Task: estimate the r2SCAN0 result for Hf2PtNiGe2 [P-4m2, tetragonal].
Answer: calculated E_g (direct) 1.731 eV

Q: What does r2SCAN+rVV10 give for NaLaTiO4 [I4mm]?
A: The calculated E_g (direct) is 2.676 eV.

Q: What does PBEsol0 give for Rb4PtPd [R-3m]?
A: The calculated E_g (direct) is 1.982 eV.

Measurements on unstrained AgSbS2 (miargyrite, C2/c) find a band gap of 1.7 eV.
Task: estimate the PBE0@PBE result for alpha-AgSbS2 [C2/c, monoclinic] (under uniaxial strain of +0.75% in the [001] direction).
Answer: calculated E_g (direct) 2.981 eV

Task: estimate the HSE06 hybrid DFT result for HfSi3C4 [P3m1, trigonal].
Answer: calculated E_g (direct) 1.577 eV

Q: What does PBE+D3(BJ) give for ordered In0.25Ga0.75S [P3m1, trigonal]?
A: The calculated E_g (direct) is 1.206 eV.

Task: estimate the GW (G₀W₀@PBE) result for ZrPtS4 [P2/m, monoclinic] (-4.5% biaxial strain parallel to (100), zero out-of-plane strain) (remark: doubtful: the step to a band edge, which was taken from another method's bands, may not hold here).
Answer: calculated E_g (direct) 0.903 eV

In experiments on Ta2O5 (Amm2), the band gap is 4.0 eV (powder, diffuse reflectance).
Q: What does HSE06@PBE give for Ta2O5 [I4/mmm, tetragonal]?
A: The calculated E_g (direct) is 3.455 eV.

Q: What does HSEsol give for GeTi2O6 [C222, orthorhombic] (with the lattice vectors of GeHf2O6)?
A: The calculated E_g (direct) is 4.459 eV.

Task: estimate the HSEsol result for HfWO5 [Pmc21, orthorhombic].
Answer: calculated E_g (direct) 1.854 eV

In experiments on unstrained LiTaO3 (R3c), the smallest direct gap is 4.9 eV (298 K).
Task: estimate the HSE06 hybrid DFT result for LiTaO3 [R-3c] (-2.25% uniaxial strain along [1-100]).
Answer: calculated E_g (direct) 4.805 eV

Q: What does HSE06@PBE give for HgZnTe2 [P-4m2] (-4.5% uniaxial strain along [001])?
A: The calculated E_g (direct) is 0.844 eV.

Q: What does DFT (PBE) give for HfGeZr2O8 [I-42m, tetragonal]?
A: The calculated E_g (direct) is 4.303 eV.

Q: What does PBEsol+D3(BJ) give for InSb3Te6 [Cm] (remark: doubtful: the gap is so narrow that the bands may be crossed or inverted)?
A: The calculated E_g (direct) is 0.574 eV.

Q: What does PBE0 give for CaZn2P2 [P-3m1, trigonal]?
A: The calculated E_g (direct) is 2.714 eV.

Task: estimate the DFT (PBE) result for Na2PtH4 [I4/mmm] (+1.5% biaxial strain in the (100) plane).
Answer: calculated E_g (direct) 2.125 eV